DFT results

[DFT-PBEsol] tetragonal Hf₃NbO₈ (space group P-4m2): average volume per atom = 10.7 Å^3/atom
[MACE-MPA-0 (machine-learned potential)] GeSi3O8 (space group C2): average volume per atom = 15.7 Å^3/atom
[SevenNet-0 (machine-learned potential)] orthorhombic Hf₂SnSe₆ (space group Immm) (remark: doubtful: it relaxed to a cell whose proportions differ from the given one's by over 8%): E_form = -0.87 eV per atom
[DFT-r2SCAN] C14 TiMn₂, +1.2% biaxial strain in the (0001) plane: mean density of states in a window of roughly ±0.4 eV centred on EF = 0.640 states/eV per atom, spin polarization near the Fermi level = -22.61 %, largest local spin magnetic moment μ_spin = 3.421 Bohr magnetons, total energy per atom referenced to zero strain = 4.614 meV per atom, mean in-plane stress (negative in compression) = 3.134 GPa
[WC] hexagonal TiCo₆Ge₆ (space group P6/mmm), -3.6% biaxial strain in the (11-20) plane: calculated electronic band gap = 0.00 eV
[HSE06@PBE] monoclinic MgZn₅O₆ (space group Cm), -3% uniaxial strain along [100]: calculated electronic band gap = 2.94 eV
[DFT-PBEsol] tetragonal HfZrO₄ (space group P-4m2), -1.5% biaxial strain in the (100) plane: low-frequency dielectric constant = 59.0 [lab value: Hf0.5Zr0.5O2 (orthorhombic Pca2_1 (ferroelectric), Pca21): static permittivity = 32 (film, 10 nm, 300 K, capacitance-electric field measurement)]
[DFT-PBE] HfSi5C4Ge2 (space group Pmm2), +0.8% biaxial strain in the (100) plane: calculated electronic band gap = 0.00 eV
[DFT-PBE] monoclinic HfV₂C₃ (space group C2/m), on the lattice of HfTa2C3: mean density of states in a window of roughly ±0.4 eV centred on EF = 0.578 states/eV per atom
[DFT-PBEsol] orthorhombic Hf₂Zr₂TiN₅ (space group Immm), -3% biaxial strain in the (010) plane: longest center-to-vertex distance in the Ti coordination polyhedron = 2.266 Å, lattice strain Δd/d0 of the (010) planes = 1.265 %
[GFN1-xTB (tight binding)] orthorhombic Ni₄GeSi₃ (space group Amm2): average volume per atom = 13.4 Å^3/atom
[DFT-PBE] trigonal InGaAlAs₃ (space group P3m1), +3.6% shear strain between [0001] and [11-20]: total energy per atom referenced to zero strain = 3.063 meV per atom, shearing stress (τ) = 1.056 GPa